Q: What does WC give for Sn2CGe (space group R3m) (remark: doubtful: it includes the strain energy of another functional's geometry)?
A: The formation energy from the elements is 0.67 eV/atom.

Task: estimate the PBEsol result for Co4N (space group Pm-3m) (spins ferromagnetic).
Answer: mean density of states in a window of roughly ±0.4 eV centred on E_F 1.172 states/eV per atom, spin polarisation near the Fermi level -73.95 % and largest local magnetic moment (spin contribution) 1.829 μ_B
Experiment gives Co4N (Pm-3m) an ordered moment of 1.43 μB (film, for Co, 300 K, XMCD).

Task: estimate the revTPSS result for Li3AgH8N4 (space group I-4).
Answer: calculated E_g 1.89 eV

Task: estimate the PBEsol result for Zr2YNaO6 (space group P4/mmm) (at 4 GPa).
Answer: a-axis lattice constant 3.995 Å, cell length c 8.206 Å, D_calc 4.949 g/cm^3, average nearest-neighbor distance ⟨d_NN⟩ 2.173 Å and mean distance d_avg of the 6 nearest atoms from the Zr site 2.038 Å

Q: What does r2SCAN give for Sc4ZnCdO8 (space group F-43m)?
A: The a-axis lattice constant is 8.896 Å, the D_calc is 4.582 g/cm^3, the average nearest-neighbor distance ⟨d_NN⟩ is 2.087 Å, the minimum first-shell distance around O is 2.061 Å and the d_max from O to its first coordination shell is 2.167 Å.

Task: estimate the optB88-vdW result for hcp Ag.
Answer: lowest ω_opt(Γ) (< 0 if imaginary) 76.12 cm^-1

Q: What does MACE-MPA-0 (machine-learned potential) give for AlFe (space group Pm-3m) (+2% uniaxial strain along [001], other dimensions held) (remark: without LO-TO splitting)?
A: The ω_max(Γ) is 279 cm^-1.

Q: What does LDA give for GaZrHf (space group Ima2)?
A: The V/N is 18.9 A^3/atom.

Q: What does rigid-ion Morse (force field) give for ZnMgO2 (space group Cm)?
A: The energy per atom referenced to the P3m1 atomic arrangement is -0.573 meV/atom.

Task: estimate the GFN1-xTB (tight binding) result for alpha-Ti (space group P6_3/mmc).
Answer: energy relative to the body-centred cubic (bcc) structure -132.4 meV/atom

Task: estimate the r2SCAN result for anti-CdCl2-type Cs2O (space group R-3m) (-1.5% biaxial strain in the (0001) plane).
Answer: orientationally averaged effective hole mass (harmonic average) 2.376 m_e

Q: What does r2SCAN give for body-centered cubic V (+1.5% biaxial strain in the (110) plane, other dimensions held)?
A: The mean density of states in a window of roughly ±0.2 eV centred on E_F is 1.717 states/eV per atom, the Fermi-surface average of v_F is 3.990 10⁵ m/s, the elastic strain energy is 7.243 meV/atom and the average in-plane normal stress (+ tensile, − compressive) is 5.763 GPa.